{"formula": "Heusler TiCu2Al", "case": "Al-site Pt, 1 in 8", "xc": "r2SCAN meta-GGA", "lattice constant a [Å]": 5.977, "mean distance from the doped site to its 8 nearest neighbours [Å]": 2.649, "change in volume per atom [%]": -0.171}
{"formula": "Ga2Te5", "sg": "I4/m, No. 87", "case": "Te-site Mg (4-fold site), 1 in 40", "xc": "HSE06 hybrid DFT", "lattice constant a [Å]": 8.129, "lattice constant c [Å]": 6.912, "mean distance from the doped site to its 4 nearest neighbours [Å]": 2.925, "change in volume per atom [%]": 0.165}
{"formula": "W2Ru3Co3", "sg": "P-6m2, No. 187", "case": "W-site Mo (site 2 of 2), 1 in 6", "xc": "r2SCAN meta-GGA", "lattice constant a [Å]": 5.311, "lattice constant c [Å]": 4.186, "mean distance from the doped site to its 12 nearest neighbours [Å]": 2.639, "change in volume per atom [%]": -0.089}
{"formula": "Sc3CoGa3Sn2", "sg": "P-62m", "xc": "r2SCAN meta-GGA", "lattice constant a [Å]": 6.976, "lattice constant c [Å]": 4.045, "density [g/cm³]": 6.237, "mean distance to the nearest neighbour [Å]": 2.615, "shortest distance between two atoms [Å]": 2.548}
{"formula": "hexagonal-diamond Ge", "sg": "P63/mmc", "case": "Li substituting for Ge, 2.08% Li", "xc": "r2SCAN meta-GGA", "lattice constant a [Å]": 3.987, "lattice constant c [Å]": 6.633, "change in volume per atom [%]": 0.026}
{"formula": "Cd2HgZn3S6", "sg": "P3m1", "case": "Ga substituting for Zn (site 1 of 3), 1 in 12", "xc": "r2SCAN meta-GGA", "lattice constant a [Å]": 3.983, "lattice constant c [Å]": 19.77, "mean distance from the doped site to its 4 nearest neighbours [Å]": 2.418, "change in volume per atom [%]": 0.817}
{"formula": "BaAgBi", "sg": "P63/mmc", "xc": "r2SCAN meta-GGA", "lattice constant a [Å]": 4.982, "lattice constant c [Å]": 9.337, "experiment": "a = 4.949, c = 9.132 Å (powder XRD)"}
{"formula": "SrAgVO4", "sg": "P21/m, No. 11", "xc": "DFT (PBEsol)", "lattice constant a [Å]": 5.675, "lattice constant b [Å]": 6.157, "lattice constant c [Å]": 6.603}
{"formula": "W4Mo4Cr", "sg": "Fmmm, No. 69", "xc": "r2SCAN meta-GGA", "lattice constant a [Å]": 4.429, "lattice constant b [Å]": 9.386, "lattice constant c [Å]": 13.29, "density [g/cm³]": 14.07, "mean distance to the nearest neighbour [Å]": 2.691, "shortest distance between two atoms [Å]": 2.687}
{"formula": "GaAl5P6", "sg": "P31m, No. 157", "case": "Al-site In (site 1 of 2), 1 in 15", "xc": "r2SCAN meta-GGA", "lattice constant a [Å]": 6.717, "lattice constant c [Å]": 6.380, "mean distance from the doped site to its 4 nearest neighbours [Å]": 2.516, "change in volume per atom [%]": 1.234}
{"formula": "LaBiTe", "sg": "P4/nmm", "case": "I substituting for Te, 1 in 8", "xc": "r2SCAN meta-GGA", "lattice constant a [Å]": 4.519, "lattice constant c [Å]": 9.749, "mean distance from the doped site to its 5 nearest neighbours [Å]": 3.396, "change in volume per atom [%]": 0.429}
{"formula": "MgCo6GaC2", "sg": "Fm-3m, No. 225", "xc": "r2SCAN meta-GGA", "lattice constant a [Å]": 7.495}
{"formula": "Mg2HfSnO6", "sg": "R3", "case": "V substituting for Hf, 1 in 4", "xc": "r2SCAN meta-GGA", "lattice constant a [Å]": 5.221, "lattice constant c [Å]": 14.07, "mean distance from the doped site to its 6 nearest neighbours [Å]": 1.985, "change in volume per atom [%]": -1.626}
{"formula": "Sr2MgIr4Ge3", "sg": "P-4m2, No. 115", "xc": "r2SCAN meta-GGA", "lattice constant a [Å]": 4.229, "lattice constant c [Å]": 10.60}
{"formula": "RuCu3Zn4", "sg": "P4/mmm, No. 123", "case": "Zn-site Al, 1 in 16", "xc": "r2SCAN meta-GGA", "lattice constant a [Å]": 3.971, "lattice constant c [Å]": 6.457, "mean distance from the doped site to its 12 nearest neighbours [Å]": 2.642, "change in volume per atom [%]": 0.251}
{"formula": "Ru2NiGa3", "sg": "P4/mmm, No. 123", "xc": "DFT (PBEsol)", "lattice constant a [Å]": 2.991, "lattice constant c [Å]": 8.666, "density [g/cm³]": 10.07, "mean distance to the nearest neighbour [Å]": 2.550, "mean distance from Ru to its 8 nearest neighbours [Å]": 2.574}
{"formula": "MgCuIn4", "sg": "I4/mcm", "case": "Ag substituting for Mg, 1 in 4", "xc": "r2SCAN meta-GGA", "lattice constant a [Å]": 6.873, "lattice constant c [Å]": 11.14, "mean distance from the doped site to its 10 nearest neighbours [Å]": 2.942, "change in volume per atom [%]": -1.154}
{"formula": "kesterite-type Cu2ZnSnS4", "case": "Cu-site Na (site 2 of 2), 1 in 8", "xc": "r2SCAN meta-GGA", "lattice constant a [Å]": 5.481, "lattice constant c [Å]": 10.84, "mean distance from the doped site to its 4 nearest neighbours [Å]": 2.572, "change in volume per atom [%]": 2.685}
{"formula": "Hf3TiN2", "sg": "Amm2", "xc": "r2SCAN meta-GGA", "lattice constant a [Å]": 3.193, "lattice constant b [Å]": 7.513, "lattice constant c [Å]": 7.272}
{"formula": "tetragonal SrTiO3", "sg": "I4/mcm, No. 140", "case": "Sr-site Gd, 1 in 8", "xc": "DFT (PBEsol)", "lattice constant a [Å]": 5.473, "lattice constant c [Å]": 7.832, "mean distance from the doped site to its 12 nearest neighbours [Å]": 2.682, "change in volume per atom [%]": -0.635}
{"formula": "KGa3", "sg": "F222", "case": "Sn substituting for Ga (5-fold site), 1 in 18", "xc": "r2SCAN meta-GGA", "lattice constant a [Å]": 8.775, "lattice constant b [Å]": 8.961, "lattice constant c [Å]": 14.86, "mean distance from the doped site to its 5 nearest neighbours [Å]": 2.773, "change in volume per atom [%]": 2.119}
{"formula": "MgTiZn", "sg": "P4/nmm, No. 129", "case": "Mg-site In, 1 in 8", "xc": "r2SCAN meta-GGA", "lattice constant a [Å]": 3.197, "lattice constant c [Å]": 10.29, "mean distance from the doped site to its 13 nearest neighbours [Å]": 3.097, "change in volume per atom [%]": 0.226}
{"formula": "Zn2TiO4", "sg": "Fd-3m, No. 227", "case": "Zn-site Li, 1 in 8", "xc": "r2SCAN meta-GGA", "lattice constant a [Å]": 8.409, "mean distance from the doped site to its 6 nearest neighbours [Å]": 2.127, "change in volume per atom [%]": -0.953}
{"formula": "Zr6AlAs2", "sg": "P-62m, No. 189", "xc": "r2SCAN meta-GGA", "lattice constant a [Å]": 7.370, "lattice constant c [Å]": 3.899, "density [g/cm³]": 6.556, "mean distance to the nearest neighbour [Å]": 2.809, "mean distance from Zr to its 11 nearest neighbours [Å]": 3.088}